Computed values

Q: What does r2SCAN meta-GGA give for Li3Hg2SbO6 in C2/m?
A: The energy above the ground-state hull is 109 meV/atom, the cohesive energy per atom is 3.48 eV/atom, the D_calc is 7.54 g/cm3 and the formation energy with SOC is -1.365 eV/atom.

Task: estimate the r2SCAN+U result for AgCuSe₂O₈ in P1̄.
Answer: heat of formation -0.68 eV/atom

Task: estimate the r2SCAN meta-GGA result for Sr₃Li₄P₄ in Immm.
Answer: closest P–P contact distance 2.27 Å, first-neighbor distance r(Li–P) 2.62 Å, first-neighbor distance r(Li–Sr) 3.10 Å and first-neighbor distance r(Sr–P) 3.10 Å

Task: estimate the r2SCAN+U result for PuKCs₂Cl₆ in P2₁/c.
Answer: heat of formation -2.39 eV/atom

Q: What does r2SCAN+rVV10 shifted to the HSE06 gap give for BiIBr₄ in C2/c?
A: The static refractive index n(0) is 2.24, the high-frequency relative permittivity is 5.01, the real refractive index (589 nm) is 2.40, the Δn (long-wavelength limit) is 0.505, the optical anisotropy Δn (589 nm) is 0.640 and the Abbe value is 9.5.

Task: estimate the r2SCAN meta-GGA result for Pd₉Mg₂Sb in P4/mmm.
Answer: L* (CIELAB colour) 83, CIE 1976 a* coordinate 1, CIELAB b* (+ yellow, − blue) 0.00 and C*_ab 1

Q: What does r2SCAN meta-GGA give for Al₃Au₂RhHf₃ in P6̄2m?
A: The V_zz at the Al nucleus is -1.19 ×10²¹ V/m², the electric field gradient asymmetry η at the aluminum nucleus is 0.26, the magnitude of the Al quadrupole coupling constant is 4.23 MHz and the highest nuclear quadrupole resonance frequency of aluminum is 1.25 MHz.

Q: What does r2SCAN meta-GGA give for Pd₃Ca₂Ge₄Si in P4̄m2?
A: The g(E_F) is 0.36 per eV per atom.

Task: estimate the r2SCAN shifted to the HSE06 gap result for CdO in P6₃/m.
Answer: static refractive index n(0) 2.03, high-frequency relative permittivity 4.13, real refractive index (589 nm) 2.18, Δn (long-wavelength limit) 0.084, optical anisotropy Δn (589 nm) 0.154 and direct absorption edge (α = 1 μm⁻¹) 1.49 eV
In experiments on CdO (Fm-3m), the refractive index is 2.49 (at 671 nm, lithium light) and the electronic permittivity is 5.4.

Task: estimate the r2SCAN meta-GGA result for GaTi₄P in P4/mcc.
Answer: elastic shear modulus 98.9 GPa, Young's modulus (Y) 241 GPa, Poisson's ratio (μ) 0.22, D_calc 5.24 g/cm3, bulk modulus of elasticity 143 GPa and universal anisotropy factor A_U 0.20

Q: What does r2SCAN+rVV10 give for In₃YTe₆ in P2₁/m?
A: The average net Bader charge per Y atom is 1.81 e, the average net Bader charge per In atom is 0.91 e and the average net Bader charge per Te atom is -0.76 e.

Q: What does r2SCAN meta-GGA give for RuFr₂O₂F₄ in C2/m?
A: The energy above the ground-state hull is 0.0 meV/atom, the D_calc is 6.11 g/cm3 and the formation energy with SOC is -2.132 eV/atom.

Q: What does r2SCAN + SOC give for MgTe in P4₂/mnm?
A: The valence-band spin splitting Δ_v is 0.00 meV, the valence-band spin-splitting coefficient α is 0.00 eV Å, the CB spin splitting is 0.00 meV and the k-linear conduction-band spin-splitting coefficient is 0.00 eV Å.

Q: What does r2SCAN meta-GGA give for Al₄AgSc₅ in P4/mmm?
A: The first-neighbor distance r(Sc–Al) is 2.91 Å and the first-neighbor distance r(Sc–Ag) is 2.95 Å.

Task: estimate the r2SCAN+rVV10 result for ScY₂Te₃ in Immm.
Answer: average net Bader charge per Y atom 1.62 e, average net Bader charge per Sc atom 1.50 e and average net Bader charge per Te atom -1.58 e

Q: What does r2SCAN+U give for V₂Nd₅O₁₂ in P1̄?
A: The max. spin moment in a sphere (excl. 4f moments) is 0.39 Bohr magnetons.

Q: What does r2SCAN meta-GGA give for NaClF₆ in C2/m?
A: The electron mass parallel to the b-axis is 2.4 m_e, the m_e* (17° from [001]) is 6.7 m_e and the CB effective mass m_e* at 17° from the a* direction is 16 m_e.

Q: What does r2SCAN meta-GGA give for Ca2MgGa3 in Cm?
A: The L* (CIELAB colour) is 82, the CIE 1976 a* coordinate is -1, the CIELAB b* (+ yellow, − blue) is 0.00 and the C*_ab is 1.

Task: estimate the r2SCAN meta-GGA result for AgPd₂Cr in P4/mmm.
Answer: ħω_p 4.66 eV, √⟨v_F²⟩ 4.63 ×10⁵ m/s, ρλ 11.4 ×10⁻¹⁶ Ω m², ω_p,min 4.41 eV, largest principal value of ω_p 4.78 eV and resistivity–mean free path product along the best axis 10.7 ×10⁻¹⁶ Ω m²

Q: What does r2SCAN meta-GGA give for Pd₃Ni₃Ge₂Si in P6̄2m?
A: The V_zz at the Si nucleus is -1.40 ×10²¹ V/m² and the electric field gradient asymmetry η at the silicon nucleus is 0.00.

Task: estimate the r2SCAN meta-GGA result for Ni₁₀SrP₆ in Pnma.
Answer: real permittivity ε′ at 633 nm -4.5 and ε″(633 nm) 18

Task: estimate the r2SCAN meta-GGA result for Ru₅Sc₆Si in Cmmm (remark: metallic, and in good metals electrons carry most of the heat).
Answer: κ_e (Wiedemann–Franz, 300 K) 58 W m⁻¹ K⁻¹, B/G ratio 2.33, longitudinal sound velocity v_L 5.79 km/s, shear-wave speed c_s 3.03 km/s, Debye velocity 3.39 km/s, Debye temperature θ_D 396 K and glass limit of κ_lat 1.0 W m⁻¹ K⁻¹

Q: What does r2SCAN meta-GGA give for NiMoSi in Pnma?
A: The σ_abs/V for a small spherical nanoparticle in water at λ = 400–700 nm is 13 μm²/μm³ and the σ_abs/V for a small spherical nanoparticle in water at λ = 700–1350 nm is 4.6 μm²/μm³.

Q: What does r2SCAN+rVV10 give for Pu₂CeCs₃Se₆ in C2/m?
A: The local magnetic moment on Ce is 1.03 Bohr magnetons and the local magnetic moment on Pu is 4.84 Bohr magnetons.

Task: estimate the r2SCAN+rVV10 result for K₇O₂Br₃ in I4/mmm.
Answer: basal-plane hole effective mass 1.3 m_e

Task: estimate the r2SCAN+rVV10 result for SbF₄ in P2₁/c.
Answer: Sb 5s electron count per atom (filled states) 1.2, Sb 5s-band center vs. VBM (occupied states) -5.79 eV, Sb 5p electron count per atom (filled states) 0.9, Sb 5p-band center vs. VBM (occupied states) -4.43 eV, F 2p electron count per atom (filled states) 5.6 and F 2p-band center vs. VBM (occupied states) -3.08 eV

Q: What does r2SCAN meta-GGA give for Ru₅WZr₂B₂ in P4/mbm?
A: The N(E_F) with SOC is 0.22 per eV per atom and the cohesive energy per atom with spin-orbit coupling (SOC) is 6.79 eV/atom.

Task: estimate the r2SCAN meta-GGA result for HfAgZn14 in Amm2.
Answer: imaginary dielectric function ε_2 (interband only) at 0.5 eV 121, imaginary dielectric function ε_2 (interband only) at 0.75 eV 93, imaginary dielectric function ε_2 (interband only) at 1 eV 68, imaginary dielectric function ε_2 (interband only) at 1.25 eV 54, imaginary dielectric function ε_2 (interband only) at 1.5 eV 46 and imaginary dielectric function ε_2 (interband only) at 2 eV 33

Task: estimate the r2SCAN meta-GGA result for Zr2FeSi2 in C2/m.
Answer: first-neighbor distance r(Fe–Si) 2.29 Å and first-neighbor distance r(Zr–Si) 2.72 Å

Task: estimate the r2SCAN+rVV10 shifted to the HSE06 gap result for AgGaSnTe4 in I-4.
Answer: static refractive index n(0) 3.19, high-frequency relative permittivity 10.2, real refractive index (589 nm) 4.23, Δn (long-wavelength limit) 0.023, optical anisotropy Δn (589 nm) 0.031 and direct absorption edge (α = 1 μm⁻¹) 1.49 eV

Q: What does r2SCAN meta-GGA give for PtMnGe in P6̄m2?
A: The g(E_F) is 0.35 per eV per atom.

Q: What does r2SCAN meta-GGA give for Sn₂CuPtLa in P2₁/m?
A: The V_zz at the La nucleus is 7.12 ×10²¹ V/m², the electric field gradient asymmetry η at the lanthanum nucleus is 0.02, the magnitude of the La quadrupole coupling constant is 35.5 MHz, the highest nuclear quadrupole resonance frequency of lanthanum is 7.60 MHz, the V_zz at the Cu nucleus is -1.71 ×10²¹ V/m² and the electric field gradient asymmetry η at the copper nucleus is 0.20.